Simulation summary

MnPd₂ (space group Immm, #71) by DFT (PBEsol) (remark: not the ground state; without LO-TO splitting) => highest Γ-point phonon frequency 212 cm^-1
Rb₂P₅N (space group Fmmm, #69) by DFT (LDA) (remark: doubtful: the cell and its end members may not have kept one structure) => alloy formation enthalpy from the I4/mcm parent compounds RbN₃ and RbP₃ -15.23 meV atom⁻¹
Al₇PAs₄Sb₂ (space group R3m, #160) by DFT (r2SCAN) => orientationally averaged effective hole mass (harmonic average) 0.280 m_0
chalcopyrite MgSiP2 (space group I-42d) by DFT (PBEsol) => elastic constant C33 78.47 GPa, elastic constant C44 50.04 GPa, Poisson's ratio (Voigt–Reuss–Hill average) 0.315, longitudinal wave velocity of the polycrystalline aggregate 7.188 km/s, isotropic aggregate VS 3.739 km/s, Debye temperature (elastic) 453.6 K
SrCa₃O₄ (space group Pm3̄m, #221), (001) in-plane biaxial strain of +1% by PBEsol+D3(BJ) => min. optical phonon freq. at Γ (imag. as negative) 145.6 cm^-1, direction-averaged optical dielectric constant 3.874, directionally averaged long-wavelength refractive index 1.968, refractive index difference ne − no 0.004
orthorhombic LaTaO₄, (100) in-plane biaxial strain of +3% by rev-vdW-DF2 => ΔE vs. the undeformed cell 14.47 meV atom⁻¹, average in-plane stress (tensile positive) 5.852 GPa
LiCdIrH6 (space group F-43m) by hybrid DFT (HSE06) => calculated minimum direct band gap 5.198 eV
LaHfNi2Ge2 (space group P-3m1) by DFT (r2SCAN) => calculated density 8.827 g cm⁻³, mean nearest-neighbour distance 2.601 Å, cell parameter a 4.173 Å, cell length c 7.236 Å, average Hf-site bond length (12 nearest neighbors) 2.776 Å
SrAsH (space group P2₁/m, #11) by hybrid DFT (HSE06) => volume 22.4 A^3/atom
Zn₂STe (space group P3m1, #156), uniaxially strained by +1.5% along [0001] by DFT (PBEsol) => volume 23.6 A^3/atom
Ca₂ThS₄ (space group Cmmm, #65), uniaxially strained by -1.5% along [001] by DFT (r2SCAN) => static dielectric constant ε0 10.9
Sr₂Pd₃Ge (space group R3̄m, #166) by hybrid DFT (HSE06) => bulk modulus K 78 GPa
zinc-blende BeS (space group F-43m), +2% uniaxial strain along [110] by DFT (PBEsol) (remark: without LO-TO splitting) => highest Γ-point phonon frequency 573 cm^-1
Ti₂Mn₃Fe (space group R3̄m, #166) by DFT (PBEsol) => formation enthalpy -0.32 eV atom⁻¹
Sc₆Sn₂N (space group Fm3̄m, #225) by HSEsol => calculated Eg 0.00 eV
SnBiO₂Br (space group I4mm, #107) by LDA (VWN) => orientationally averaged effective hole mass (harmonic average) 1.164 m_0
Ag2ZnSnS4 (space group I-4), at 8 GPa by DFT (r2SCAN) => min. optical phonon freq. at Γ (imag. as negative) -30.66 cm^-1
Ba₂Sb (space group Fm3̄m, #225) by r2SCAN-L => volume 46.3 A^3/atom
cubic antiperovskite Sr3SiO (space group Pm-3m) by hybrid DFT (HSE06) => volume 25.5 A^3/atom; vs observed: Sr3SiO (Pnma): volume 25.54 Å³/atom (diffraction)
Mg₂Pb₃S₅ (space group R3̄m, #166) by SCAN+rVV10 => orientationally averaged effective hole mass (harmonic average) 0.249 m_0
CoNi₃Fe₂ (space group P2/m, #10) by optB88-vdW => calculated Eg 0.00 eV
Rh₂In₃ (space group P3̄m1, #164) by vdW-DF-cx => calculated Eg 0.00 eV
HgSc₂Se₄ (space group P4̄2m, #111) by PET-OMat-S (machine-learned potential) => arithmetic mean of the Voigt and Reuss shear moduli 7.90 GPa, E_VRH 21.38 GPa, elastic constant C11 30.89 GPa, elastic constant C12 22.83 GPa, elastic constant C13 19.88 GPa, elastic constant C33 31.31 GPa
ScInO3 (space group Pna21) by r2SCAN+D3(BJ)-ATM => maximum zone-centre vibrational frequency of the computational cell 636.4 cm^-1
Cr2FeAl (space group Pmmm) by LDA (VWN) => density of states within about 0.4 eV of the Fermi energy 1.129 states/eV per atom, max. atomic spin moment ms 0.001 μ_B
Li₃P (space group Pm3̄n, #223) by DFT (PBEsol) => min. optical phonon freq. at Γ (imag. as negative) 214.3 cm^-1, average lattice thermal conductivity at room temperature 5.769 W/mK, mean phonon thermal conductivity κph at room temperature, excluding phonon-isotope scattering 5.956 W/mK
BaPt₃P (space group P4mm, #99) by PET-MAD-S 1.6 (machine-learned potential) => min. optical phonon freq. at Γ (imag. as negative) 69.49 cm^-1
LaCo₂B₂ (space group I4/mmm, #139), (001) in-plane biaxial strain of -3% by DFT (PBEsol) (remark: without LO-TO splitting) => highest Γ-point phonon frequency 640 cm^-1
CsPdO₆Cl (space group P312, #149) by DFT (PBEsol) => static dielectric constant ε0 9.6
Zr3Ti2Cu (space group P4/mmm) by DFT (LDA) => density of states within about 0.4 eV of the Fermi energy 1.232 states/eV per atom
Hf2ZrTa3Mn6 (space group Cmmm) by DFT (PBEsol) (remark: doubtful: it relaxed to a cell whose proportions differ from the given one's by over 8%) => bulk modulus K 210 GPa
D1a WNi₄ by CHGNet 0.3.0 (machine-learned potential) => volume 11.7 A^3/atom; vs observed: volume 11.67 Å³/atom (diffraction)